Simulation summary

LiLaTe2 (P3m1)
functional: r2SCAN+rVV10
formation energy: -1.6 eV per atom

Al17O21N3 (Cm)
functional: r2SCAN+rVV10
bulk modulus: 225 GPa

PtSi2 (Fm-3m)
functional: DFT (PBEsol)
shear modulus: 21 GPa
Young's modulus: 59 GPa

Ba2ScWO6 (R-3m)
functional: r2SCAN+U
volume: 14 Å³ per atom

Ga4SnSb2Te (I-42m), (112) surface plane
functional: DFT (r2SCAN)
remark: may be polar
surface energy: 0.6 J/m²

BaSc2Se4 (Cmcm)
functional: DFT (PBEsol)
bulk modulus: 60 GPa

BaFe2As2 (I4/mmm)
functional: DFT (r2SCAN)
bulk modulus: 60 GPa
observed: bulk modulus = 65.7 GPa (tetragonal ThCr2Si2-type, 300 K, high-pressure synchrotron powder XRD)

CdScO2 (R-3m)
functional: DFT (r2SCAN)
formation energy: -2.5 eV per atom

Y4Sc3Pd4 (Cmc21), treated as non-magnetic
functional: DFT (r2SCAN)
volume: 23 Å³ per atom

Sr4AgTa3O12 (P21/c), (010) surface plane, alternate slab termination
functional: DFT (r2SCAN)
remark: perhaps lowered by a distortion
surface energy: 0.7 J/m²

lead chloroiodide (P4/nmm), (101) surface plane
functional: r2SCAN+rVV10
surface energy: 0.3 J/m²

Ta14O17 (I4/mmm)
functional: DFT (r2SCAN)
magnetic moment: 0.0 μB per atom

In4Ga3O9(AsO4) (R-3)
functional: DFT (r2SCAN)
formation energy: -1.8 eV per atom

Ni2Sb (P4/nmm)
functional: DFT (r2SCAN)
density: 9.22 g/cm³
energy above competing phases: 49 meV/atom
states at Fermi level: 0.78 per eV per atom

chalcopyrite lithium indium ditelluride (I-42d), antimony-on-tellurium substitution
functional: the study of a defect (r2SCAN+rVV10, along one configuration coordinate)
room-temperature width of the acceptor's emission band: 0.31 eV
defect's Huang-Rhys factor: 13.0

Y6Ta5C11 (R-3m)
functional: DFT (r2SCAN)
formation energy: -0.6 eV per atom